Computed values

* bcc Na: DFT (PBE) DOS within ~0.2 eV of E<sub>F</sub> 0.457 states/eV per atom, average Fermi velocity 10.88 10⁵ m/s, G<sub>H</sub> 2.80 GPa, Hill-averaged Young's modulus 7.49 GPa, elastic stiffness constant C<sub>11</sub> 8.69 GPa, elastic stiffness constant C<sub>12</sub> 7.19 GPa [expt.: shear modulus 2.53 GPa (bcc, 298 K), Young's modulus 6.8 GPa (bcc), C11 7.39 GPa (cubic, single crystal, 299 K), C12 6.3 GPa]